{"compound": "ordered W0.5Mo0.5Zn6", "space_group": "R-3m", "system": "(0001)-plane biaxial strain: -3%", "method": "DFT (PBE)", "magnetic moment per atom [μB per atom]": 0.0}
{"compound": "ordered Mg0.5Hg0.5S", "space_group": "R3m", "system": "(0001)-plane biaxial strain: +3%", "method": "vdW-DF-cx", "remark": "without LO-TO splitting", "highest-frequency Γ mode without LO–TO splitting [cm⁻¹]": 320}
{"compound": "Co2GeNi2Si", "space_group": "P-6m2", "system": "cell parameters taken from Pd2Ni2GeSi", "method": "DFT (PBE)", "electronic DOS in a window of about ±0.2 eV centered on the Fermi energy [states/eV per atom]": 0.895, "DOS spin polarization near E_F [%]": -36.63, "maximum local spin moment [μ_B]": 1.065}
{"compound": "C2O10Si3", "space_group": "C2", "method": "MACE-MPA-0 (machine-learned potential)", "B_0 [GPa]": 30}
{"compound": "IrTe2", "space_group": "P-3m1", "system": "+0.75% biaxial strain in the (11-20) plane", "lab value": "unstrained IrTe2 (C2): volume = 23.77 Å³/atom (100 K, diffraction)", "method": "PBE+D3(BJ)", "cell volume per atom [Å³/atom]": 24}
{"compound": "LiNaOS", "space_group": "P3m1", "method": "LAK", "formation energy from the elements [eV/atom]": -1.2}
{"compound": "YAl2BN4", "space_group": "Cm", "system": "at 6 GPa", "method": "HSE06@PBE", "computed smallest valence-to-conduction band gap at the same k-point [eV]": 3.304}
{"compound": "Cu2GaInO4", "space_group": "P-3m1", "system": "(10-10)-plane biaxial strain: +2%", "method": "revPBE", "computed energy band gap [eV]": 0.2}
{"compound": "MgO3Zr", "space_group": "P4mm", "method": "DFT-LDA", "remark": "doubtful: it relaxed to a cell whose proportions differ from the given one's by over 8%", "formation energy from the elements [eV/atom]": -3.1}
{"compound": "O6Pb2SnZr", "space_group": "Amm2", "method": "DFT-LDA", "cell volume per atom [Å³/atom]": 14}
{"compound": "Al8C3N4", "space_group": "R-3m", "system": "pressurized to 5 GPa", "lab value": "Al8C3N4 (R-3m) at ambient pressure: volume = 10.93 Å³/atom (diffraction)", "method": "MACE-MPA-0 (machine-learned potential)", "cell volume per atom [Å³/atom]": 11}
{"compound": "GeSiTa", "space_group": "P3212", "system": "(11-20)-plane biaxial strain: -1%", "method": "MACE-MPA-0 (machine-learned potential)", "E(ε) − E(0) [meV/atom]": 4.675, "half-trace of the in-plane stress tensor (compression negative) [GPa]": -5.039}
{"compound": "O6Si2Ti", "space_group": "C2", "system": "uniaxially strained by +2% along [010]", "method": "rigid-ion Morse (force field)", "cell volume per atom [Å³/atom]": 15}
{"compound": "AsBrHgPb", "space_group": "R3m", "system": "cell parameters taken from CdHgAsBr", "method": "DFT (PBEsol)", "mean nearest-neighbour distance [Å]": 2.590, "mean distance d_avg of the 3 nearest atoms from the Pb site [Å]": 2.727}
{"compound": "Na2NbBiO6", "space_group": "R-3", "method": "MACE-MPA-0 (machine-learned potential)", "B_0 [GPa]": 118}
{"compound": "PbHgSeTe", "space_group": "P63mc", "system": "+0.8% biaxial strain in the (0001) plane", "method": "PBE+D3(BJ)", "E(ε) − E(0) [meV/atom]": 0.691, "half-trace of the in-plane stress tensor (compression negative) [GPa]": 0.398}
{"compound": "AlGaIn2P4", "space_group": "Cm", "method": "PET-OMat-S (machine-learned potential)", "cell volume per atom [Å³/atom]": 24}
{"compound": "Fe6PtNi", "space_group": "P4/mmm", "system": "+2% biaxial strain in the (001) plane", "method": "optB88-vdW", "magnetic moment per atom [μB per atom]": 2.1}
{"compound": "L10 FePt", "space_group": "P4/mmm", "system": "pressurized to 1.5 GPa", "lab value": "FePt (P4/mmm) at ambient pressure: net moment = 1.7 μB/atom", "method": "LDA (VWN)", "magnetic moment per atom [μB per atom]": 0.0}
{"compound": "AgH4AsO4", "space_group": "P2/m", "method": "PBE+D3(BJ)", "cell volume per atom [Å³/atom]": 10}
{"compound": "KMnAs", "space_group": "P4/nmm", "lab value": "a = 4.382 Å (powder, 14 K, neutron diffraction)", "method": "DFT (PBEsol)", "density [g/cc]": 4.016, "mean nearest-neighbour distance [Å]": 2.758, "unit-cell parameter a [Å]": 4.175, "unit-cell parameter c [Å]": 8.016, "mean distance d_avg of the 4 nearest atoms from the As site [Å]": 2.507}
{"compound": "Li2IrO3", "space_group": "C2/m", "method": "DFT (PBEsol)", "remark": "doubtful: the gap is so narrow that the bands may be crossed or inverted", "computed energy band gap [eV]": 0.1}
{"compound": "CdIMgP", "space_group": "P3m1", "system": "(0001)-plane biaxial strain: -0.5%", "method": "PBEsol+D3(BJ)", "cell volume per atom [Å³/atom]": 28}
{"compound": "FeCoPdNi", "space_group": "P4mm", "method": "DFT (PBE)", "electronic DOS in a window of about ±0.2 eV centered on the Fermi energy [states/eV per atom]": 0.941, "DOS spin polarization near E_F [%]": -69.07, "maximum local spin moment [μ_B]": 2.784}